Computed values

Within MS1, Ba2NaSbO [P4/mmm] is found to have an energy of formation of -1.6 eV/atom.

MnAlIn [Imma] was studied in r2SCAN+SOC (remark: not the ground state), where its net moment equals 1.0 μB/atom.

Within r2SCAN+SOC, Hf2Ti2CN2 [Imm2] is found to have a volume of 12 Å³/atom.

ZnCdSe2 (zinc cadmium selenide) [P4/mmm] was studied in PET-OMat-S (machine-learned potential), where its lowest optical phonon at the zone centre (negative if imaginary) equals -78.96 cm⁻¹.

wolframite-type MoMgO4 (-3.6% biaxial strain in the (001) plane) was studied in PET-OMat-S (machine-learned potential), where its volume equals 11 Å³/atom. Experiment gives unstrained MoMgO4 (C2/m) a volume of 13.23 Å³/atom (293 K, diffraction).

Within GGA-PBEsol, the Hf-In-Sn compound HfInSn [Cmcm] (remark: without LO-TO splitting) is found to have a top optical phonon of 181 cm-1.

Within r²SCAN, KNa2P (potassium sodium phosphide) [Fm-3m] is found to have a shear modulus (Hill average) of 17.33 GPa, a Young's modulus (Hill average) of 42.85 GPa, an elastic constant C11 of 46.91 GPa, an elastic constant C12 of 17.15 GPa and an elastic constant C44 of 19.19 GPa.

Within r2SCAN+rVV10, magnetite (Fe3O4) is found to have a density of states within about 0.4 eV of the Fermi level of 0.466 states/eV per atom, a spin polarisation near the Fermi level of -99.85 % and a largest spin moment on one atom of 3.960 μB. When Fe3O4 (Fd-3m) is measured, the ordered moment is 3.7 μB (powder, for Fe, 298 K, B (octahedral) site, room temperature uncertain).

Within GGA-PBEsol, the V-Mo compound V4Mo [R-3m] is found to have a bulk modulus of 213 GPa.

HgZnCdSe3 (mercury zinc cadmium selenide) [Cc] was studied in Stillinger-Weber (force field) (remark: without LO-TO splitting), where its top optical phonon equals 310 cm-1.

Ba2H3Br [P-3m1] was studied in AM05, where its volume equals 21 Å³/atom. As measured, it has a volume of 21.56 Å³/atom (diffraction).

La2Rh [Fm-3m] was studied in optB88-vdW, where its density of states within about 0.2 eV of the Fermi level equals 1.052 states/eV per atom, its mean Fermi velocity equals 4.209 10⁵ m/s, its elastic constant C11 equals 117.2 GPa, its elastic constant C12 equals 39.76 GPa and its elastic constant C44 equals -7.45 GPa.

Ga3BNSb3 [Amm2] was studied in r²SCAN, where its lowest optical phonon at the zone centre (negative if imaginary) equals 54.77 cm⁻¹.

Zn3S2Se [P-4m2] was studied in r²SCAN, where its lattice constant a equals 3.878 Å, its lattice constant c equals 16.42 Å, its density equals 4.562 g/cm³ and its mean distance to the nearest neighbour equals 2.366 Å.

CoCN2 [P63/mmc] (-3% biaxial strain in the (0001) plane) was studied in HSE, where its calculated band gap equals 0.0 eV.

MoRu3Al2 [P4/mmm] was studied in r²SCAN, where its volume equals 14 Å³/atom.

Within HSE, Ga5N3As2 [R3m] (-2% biaxial strain in the (10-10) plane) is found to have a calculated band gap of 0.0 eV.

the Zr-Ti-Cu compound ZrTi3Cu4 [P4mm] was studied in PET-MAD-S 1.6 (machine-learned potential) (remark: without LO-TO splitting), where its top optical phonon equals 279 cm-1.

Within r2SCAN+SOC, TiKF2Cl2 [P4/mmm] is found to have a net moment of 0.2 μB/atom.

AgZnInSeS2 [P1] was studied in HSE, where its calculated band gap equals 1.3 eV.

LaH2I [R-3m] (+1.5% shear strain between [11-20] and [1-100]) was studied in PET-MAD-S 1.6+D3(BJ) (machine-learned potential), where its lowest optical phonon at the zone centre (negative if imaginary) equals 34.81 cm⁻¹.

Within HSE, the Ta-V-Cu-Zn compound TaVCu6Zn4 [I4/mmm] is found to have a density of states within about 0.4 eV of the Fermi level of 0.353 states/eV per atom.

Within GGA-PBEsol, NiGaO3 (nickel gallium oxide) [P63/mmc] (+1% biaxial strain in the (11-20) plane, other dimensions held) is found to have a lowest optical phonon at the zone centre (negative if imaginary) of 86.44 cm⁻¹.

RhLiKRbH6 [P3m1] was studied in GGA-PBEsol, where its lowest optical phonon at the zone centre (negative if imaginary) equals 63.18 cm⁻¹, its mean electronic relative permittivity equals 3.197 and its long-wavelength refractive index (mean over directions) equals 1.788.